When V2IrB2 (#58) is calculated with PBEsol, the E_f is -0.74 eV per atom. We ran r2SCAN on ScNiB2 (#62) and found that its crystal density is 5.06 g/cc, its energy relative to the most stable decomposition products is 95 meV atom⁻¹, its crystal binding energy relative to isolated atoms is 5.90 eV per atom and its N(EF) is 0.44 per eV per atom. When Gd4PdO7 (#2) is calculated with r2SCAN, the B0 is 151 GPa. We ran r2SCAN on InAlS3 (#169) and found that its E_f is -1.02 eV per atom. When MgTi2O2(PO4)2 (P21/c) is calculated with r2SCAN, the rigidity modulus is 62 GPa and the Young's modulus (Y) is 158 GPa. When a (103) slab of Mn3FeCo4 (#123) is calculated with r2SCAN, the surface energy σ is 2.49 J/m². When a neutral O vacancy in Sr10O(PO4)6 (P3) (O-rich) is calculated with r2SCAN, the energy of formation is 4.74 eV. When the (101) surface of MgBeSn2P4 (I-4) is calculated with r²SCAN+rVV10 (remark: may be polar), the surface energy σ is 1.16 J/m². We ran RPBE on a (01-18) slab of ordered Zr0.75Ti0.25N (#166) and found that its DFT (RPBE) adsorption energy for N* is 0.52 eV. When PdIn24As7Se24 (P1) is calculated with r²SCAN+rVV10, the volume per atom is 28.7 Å3/atom. When Lu2Mn2Si2C (#12) is calculated with r2SCAN, the volume per atom is 15.4 Å3/atom. When TiNiIr (#194) is calculated with r2SCAN, the B0 is 251 GPa. We ran r²SCAN+U on Li2MnF4 (#15) and found that its volume per atom is 10.9 Å3/atom. When Ga4SiO8 (C2/m) is calculated with r2SCAN, the crystal density is 5.32 g/cc, the energy relative to the most stable decomposition products is 65 meV atom⁻¹ and the crystal binding energy relative to isolated atoms is 5.22 eV per atom. When Ga2SiTe (P-4m2) is calculated with HSE06, the theoretical Eg is 0.80 eV. In experiments on Gd2Mo4O15 (P-1), the volume is 15.09 Å³/atom (296 K, diffraction). When Gd2Mo4O15 (#2) is calculated with r2SCAN, the volume per atom is 15.2 Å3/atom. When Cl on Te's site in ZnBe3Te4 (P-43m) is calculated with the study of a defect in HSE06 (with r²SCAN's lattice and size correction), the donor level below the CBM (HSE06) is 0.88 eV, the HSE06 defect acceptor level above the VBM is 1.81 eV and the HSE06 depth of the defect's deepest level from the nearer band edge is 0.88 eV. When cadmium diarsenate (#15) is calculated with HSE06, the theoretical Eg is 3.70 eV. When a (010) slab of TbCo2Ni3 (#65) is calculated with r2SCAN, the E_ads of H2O (r2SCAN) is -0.84 eV. When Cs8Au8CrI15Br8 (#1) is calculated with r²SCAN+rVV10, the volume per atom is 38.2 Å3/atom. We ran r²SCAN+rVV10 on Y5Rh2Bi (I4/mcm) and found that its particle elongation (Gibbs–Wulff construction) is 1, its flatness of the equilibrium crystal shape is 1.3, its relative area of the most exposed facet family in the Wulff construction is 21 %, its area-weighted mean surface energy from the Wulff construction is 1.15 J/m², its formation energy of a 5 nm nanoparticle is -0.535 eV per atom and its Wulff shape sphericity Ψ is 0.96. We ran r²SCAN+U on Ba3HoCr4(PO4)8 (#5) and found that its B0 is 71 GPa. When InSbTe3 (R3m) is calculated with the study of doping limits (r²SCAN+rVV10, against HSE06's band edges), the n-type doping limit below the CBM is -0.14 eV, the EF − EV at the p-type doping limit is -0.28 eV and the min(n-type doping limit below CBM, p-type doping limit above VBM) is -0.28 eV. We ran r²SCAN+U on Mn2Sn3O8 (#186) and found that its theoretical Eg is 0.89 eV.